DFT results

Measurements on CaCd2Sb2 (P-3m1) find a = 4.649, c = 7.597 Å (diffraction). According to r²SCAN, trigonal CaCd2Sb2 (P-3m1) has a lattice parameter along the a axis of 4.681 angstrom, a lattice parameter c of 7.626 angstrom, a calculated density of 5.833 g/cm^3, a mean NN distance of 2.958 angstrom, a min. Cd–1NN distance of 2.884 angstrom and a maximum distance from Cd to its first-shell neighbors of 3.353 angstrom.

Experimentally, unstrained CrB2 (P6/mmm) has a = 2.973, c = 3.071 Å and a density of 5.22 g/cm³ (pycnometry). At the r²SCAN level, AlB2-type CrB2 (+0.75% biaxial strain in the (11-20) plane) shows a lattice parameter along the a axis of 2.996 angstrom, a lattice parameter c of 3.079 angstrom, a calculated density of 5.134 g/cm^3, a mean NN distance of 1.918 angstrom, a min. Cr–1NN distance of 2.308 angstrom and a maximum distance from Cr to its first-shell neighbors of 2.320 angstrom.

At the GGA-PBEsol level, orthorhombic Mn2OsSi (Pmmm) (remark: doubtful) shows a lattice parameter along the a axis of 2.891 angstrom, a lattice parameter b of 4.022 angstrom, a lattice parameter c of 4.107 angstrom, a calculated density of 11.41 g/cm^3, a mean NN distance of 2.477 angstrom and a min. Os–1NN distance of 2.477 angstrom.

According to r²SCAN, rhombohedral NaLi2BiI6 (R3) has a lattice parameter along the a axis of 7.689 angstrom, a lattice parameter c of 21.16 angstrom, a calculated density of 4.631 g/cm^3, a mean NN distance of 3.008 angstrom, a min. I–1NN distance of 2.963 angstrom and a maximum distance from I to its first-shell neighbors of 3.259 angstrom.

According to r²SCAN, NbIrZn (P-6m2) has a lattice parameter along the a axis of 4.332 angstrom, a lattice parameter c of 2.805 angstrom, a calculated density of 12.77 g/cm^3 and a mean NN distance of 2.602 angstrom.

At the r²SCAN level, V5Ru3 (Cmmm) shows a lattice parameter along the a axis of 5.949 angstrom, a lattice parameter b of 8.433 angstrom, a lattice parameter c of 4.214 angstrom, a calculated density of 8.765 g/cm^3, a mean NN distance of 2.569 angstrom and a mean Ru–neighbor distance (8 nearest neighbors) of 2.583 angstrom.

At the r²SCAN level, monoclinic K2HfF4BrCl (Cm) (at 1.5 GPa) shows a lattice parameter along the a axis of 12.03 angstrom, a lattice parameter b of 6.043 angstrom, a lattice parameter c of 4.979 angstrom, a calculated density of 4.121 g/cm^3, a mean NN distance of 2.267 angstrom and a min. K–1NN distance of 2.675 angstrom.

At the r²SCAN level, NbMo5Ir2 (P-4m2) shows a lattice parameter along the a axis of 4.994 angstrom, a lattice parameter c of 5.003 angstrom, a calculated density of 12.74 g/cm^3 and a mean NN distance of 2.567 angstrom.

According to r²SCAN, orthorhombic MgIr3 (Imm2) (at 3 GPa) has a lattice parameter along the a axis of 2.739 angstrom, a lattice parameter b of 8.770 angstrom, a lattice parameter c of 4.740 angstrom, a calculated density of 17.53 g/cm^3, a mean NN distance of 2.652 angstrom and a min. Ir–1NN distance of 2.644 angstrom.

Experimentally, BeO (P42/mnm) has a = 4.75, c = 2.74 Å (β) and a density of 2.69 g/cm³ (β, tetragonal, theoretical density, high-temperature phase). At the r²SCAN level, β-BeO shows a lattice parameter along the a axis of 4.604 angstrom, a lattice parameter c of 2.683 angstrom, a calculated density of 2.921 g/cm^3, a mean NN distance of 1.614 angstrom, a min. Be–1NN distance of 1.614 angstrom and a maximum distance from Be to its first-shell neighbors of 1.669 angstrom.

At the r²SCAN level, tetragonal AlB3N4 (P-4m2) (+2.4% biaxial strain in the (001) plane) shows a lattice parameter along the a axis of 2.735 angstrom, a lattice parameter c of 7.668 angstrom, a calculated density of 3.343 g/cm^3, a mean NN distance of 1.647 angstrom, a min. Al–1NN distance of 1.824 angstrom and a maximum distance from Al to its first-shell neighbors of 1.824 angstrom.

In the lab, MnP4 (P-1) shows a = 5.861, b = 5.104, c = 5.836 Å (diffraction, on the paper's own axes). In the lab, unstrained MnP4 (triclinic 2-layer (2L), P-1) shows a density of 4.065 g/cm³ (298 K, X-ray density). According to HSE, 2-MnP4 (P-1) (-1% biaxial strain in the (010) plane) has a lattice parameter along the a axis of 5.019 angstrom, a lattice parameter b of 5.790 angstrom, a lattice parameter c of 5.756 angstrom, a calculated density of 4.238 g/cm^3, a mean NN distance of 2.182 angstrom and a min. P–1NN distance of 2.156 angstrom.

Experimentally, CdS (P63mc) has a = 4.137 Å (hexagonal) and a density of 4.82 g/cm³ (300 K). According to r²SCAN, wurtzite CdS (P63mc) has a lattice parameter along the a axis of 4.168 angstrom, a lattice parameter c of 6.773 angstrom, a calculated density of 4.709 g/cm^3, a mean NN distance of 2.547 angstrom, a min. Cd–1NN distance of 2.547 angstrom and a maximum distance from Cd to its first-shell neighbors of 2.552 angstrom.

According to HSE, orthorhombic Ga2Al3As3Sb2 (Imm2) (+3% biaxial strain in the (001) plane) has a lattice parameter along the a axis of 4.279 angstrom, a lattice parameter b of 4.282 angstrom, a lattice parameter c of 28.53 angstrom, a calculated density of 4.375 g/cm^3, a mean NN distance of 2.560 angstrom and a min. As–1NN distance of 2.513 angstrom.

According to r²SCAN, trigonal RbGeSbBr6 (P312) (-1% uniaxial strain along [0001]) has a lattice parameter along the a axis of 7.257 angstrom, a lattice parameter c of 7.552 angstrom, a calculated density of 3.660 g/cm^3, a mean NN distance of 2.889 angstrom, a min. Ge–1NN distance of 2.820 angstrom and a maximum distance from Ge to its first-shell neighbors of 2.820 angstrom.

At the r²SCAN level, rhombohedral Pb3SnS4 (R-3m) (+2.4% biaxial strain in the (0001) plane) shows a lattice parameter along the a axis of 4.297 angstrom, a lattice parameter c of 40.10 angstrom, a calculated density of 6.748 g/cm^3, a mean NN distance of 2.983 angstrom, a min. S–1NN distance of 2.949 angstrom and a maximum distance from S to its first-shell neighbors of 3.008 angstrom.